RPBE gives a neutral Ti vacancy defect (VTi) in orthorhombic perovskite barium titanate (30-atom supercell at +2.4% equibiaxial strain parallel to (001), pure elements as reservoirs) (remark: doubtful: it includes the strain energy of another functional's geometry) a defect formation enthalpy ΔH_f of 13.7 eV.
GGA-PBE gives a neutral Ag vacancy defect (VAg) in W3Ag [P2/m, No. 10] (24-atom simulation cell) an average DOS within approximately ±0.4 eV of the Fermi level of 0.694 states/eV per atom.
GGA-PBE gives RbLuOS [R3m, No. 160] a cell parameter a of 3.683 Å and a cell parameter along the c axis of 21.59 Å.
GGA-PBE predicts that a neutral H interstitial defect (H_i) in aluminum (Al) (27-atom simulation cell, with respect to the elemental phases) has a defect formation enthalpy ΔH_f of 0.8 eV.
LDA predicts that Hf3S3TeSe2 [C2/m] has a theoretical energy gap of 0.0 eV.
GGA-PBEsol predicts that the (100) surface plane of orthorhombic magnesium silicon nitride (film 13.2 angstroms in thickness) has a specific surface energy of 2.0 J/m2.
GGA-PBEsol gives the (0001) surface plane of rh-indium oxide (film 7.3 angstroms in thickness) an electron affinity (EA) of 5.1 eV. In experiments on In2O3 (Ia-3), the electron affinity is 4.5 eV.
PW91 predicts that a sheet of WTe2 [Pmn21] (2 layers) has a theoretical energy gap of 0.0 eV. In the lab, WTe2 (1T' monolayer, Pmn21) shows a band gap of 0.06 eV (monolayer, film, doped, ARPES).